Compound & Symmetry & System & lab value & Method & Remark & Result \\
\hline
orthorhombic GeS & - & - & smallest direct gap 1.6 eV (single crystal, room-temperature absorption) & rev-vdW-DF2 & - & calculated smallest direct gap 1.172 eV \\
Sn$_2$CGe & P$\bar{4}$m2 & $\mathrm{Sn_{Ge}}^{0}$, 32-atom supercell, referenced to the pure elements & - & PBE & - & formation energy 0.69 eV \\
Ge3Si2C & Imm2 & - & - & LDA & - & lowest optical phonon at the zone centre (negative if imaginary) 85.04 cm⁻¹ \\
NbTi & Cmmm & (100) surface, 9.7 Å film & - & PBEsol & - & density of states within about 0.2 eV of the Fermi level 1.434 states/eV per atom \\
Ge3SSeTe & Cm & - & - & PBEsol & - & volume 22.3 Å³ per atom \\
HfSnS$_4$ & - & two-dimensional (2D) nanosheet & - & PBE & - & lattice constant a 3.660 Å; lattice constant b 6.434 Å; mean distance to the nearest neighbour 2.562 Å; height between the outermost atoms 2.927 Å; mean distance from S to its 3 nearest neighbours 2.582 Å \\
ordered Mg$_{0.75}$Cd$_{0.25}$ & P6$_3$/mmc & $\mathrm{Mg_{Cd}}^{0}$, Cd-rich limit, 24-atom supercell & - & r²SCAN+D3(BJ) & doubtful: it includes the strain energy of another functional's geometry & formation energy 0.46 eV \\
Ti$_2$VCN$_2$ & P3m1 & - & - & PBEsol & - & bulk modulus 303 GPa \\